Computed values

CuSr₂N₂ (I4/mmm) was studied in r2SCAN, where its atomic volume equals 18.3 Å³/atom.

Within r2SCAN, Pd₇₂Si₂₃As (P1) is found to have an atomic volume of 14.6 Å³/atom.

Within r2SCAN+rVV10, Sc₅SiTe₅ (C2/m) is found to have an atomic volume of 26.2 Å³/atom.

Within r2SCAN+rVV10, GaZnSbTe (Pmn2₁) is found to have an atomic volume of 28.3 Å³/atom.

OsGa15Bi8P8 (C2) was studied in r2SCAN+rVV10, where its atomic volume equals 24.9 Å³/atom.

Within r2SCAN, pyrochlore La2Hf2O7 (Fd-3m) is found to have an atomic volume of 14.2 Å³/atom.

Within r2SCAN, MnFeGa (P4/mmm) is found to have an atomic volume of 12.9 Å³/atom.

Within r2SCAN, MgTb₂Ge₂ (P4/mbm) is found to have an atomic volume of 22.4 Å³/atom.

In the lab, OsS2 (Pa-3) shows a volume of 14.79 Å³/atom (diffraction). pyrite-type osmium disulfide was studied in r2SCAN+rVV10, where its atomic volume equals 14.8 Å³/atom.

IrTm₅Sb₂ (Pbam) was studied in r2SCAN+rVV10, where its atomic volume equals 25.4 Å³/atom.

Within r2SCAN, Y2NiGe (P21/m) is found to have an atomic volume of 21.7 Å³/atom.

Al₂Ca₄N (Cmmm) was studied in r2SCAN, where its atomic volume equals 23.9 Å³/atom.